Computed values

We ran PET-OMAD-S (machine-learned potential) on xenotime-type lutetium phosphate (at 3 GPa) and found that its bulk elastic modulus is 109 GPa. In experiments on LuPO4 (I41/amd) at ambient pressure, the bulk modulus is 169.3 GPa (Hill average of elastic constants measured by Brillouin scattering).
When Li2CuSb (P63/mmc, #194) is calculated with PET-OMAD-S (machine-learned potential), the bulk elastic modulus is 45 GPa.